DFT results

[r2SCAN meta-GGA] orthorhombic RuCo₂NiSi₈ (space group Pmmm, no. 47), +1.5% equibiaxial strain in (001) (remark: doubtful): elastic strain energy = 4.517 meV/atom
[DFT (PBEsol)] tetragonal perovskite SrRuO₃ (space group I4/mcm, no. 140), +1% equibiaxial strain in (110): average DOS within approximately ±0.2 eV of the Fermi level = 0.526 states/eV per atom, spin polarisation near the Fermi level = -19.09 %, maximum local spin moment = 1.144 μ_B, elastic strain energy = 2.412 meV/atom, average in-plane stress (tensile positive) = 3.520 GPa; vs measured: SrRuO3 (Pnma): ordered moment 1.4 μB (for Ru, at a low temperature, by neutron diffraction, on a powder)
[DFT (PBE)] hexagonal ScN (space group P6₃/mmc, no. 194), -0.75% equibiaxial strain in (0001): me* = 0.36 mₑ
[DFT (PBEsol)] Fe6PtCu (space group P4/mmm), on the lattice of Fe6PtAu: average nearest-neighbor distance ⟨dNN⟩ = 2.574 angstrom, average nearest-neighbor distance at the 12-coordinate Cu site = 2.578 angstrom
[PBE+D3(BJ)] orthorhombic ordered Ba₀.₅Sr₀.₅FCl (space group Imma, no. 74), under uniaxial strain of +1% in the [010] direction: hole conductivity effective mass (directional harmonic mean) = 1.480 mₑ, elastic strain energy = 0.370 meV/atom, stress along the uniaxial loading direction (positive for tension) = 0.539 GPa
[DFT (PBEsol)] monoclinic Ga₅InP₄As₂ (space group Cm, no. 8): density ρ = 4.695 g/cm³, average nearest-neighbor distance ⟨dNN⟩ = 2.388 angstrom, lattice constant a = 17.21 angstrom, lattice parameter b = 3.936 angstrom, cell length c = 7.910 angstrom, β (conventional cell) = 103.3 °
[PET-OMat-S+D3(BJ) (machine-learned potential)] CdMgSSe (space group P3m1): lowest Γ-point phonon frequency excluding acoustic modes (imaginary reported as negative) = 46.51 1/cm
[DFT (PBE)] monoclinic MnZnSb₂O₇ (space group C2, no. 5), under uniaxial strain of +0.8% in the [010] direction: calculated Eg = 0.00 eV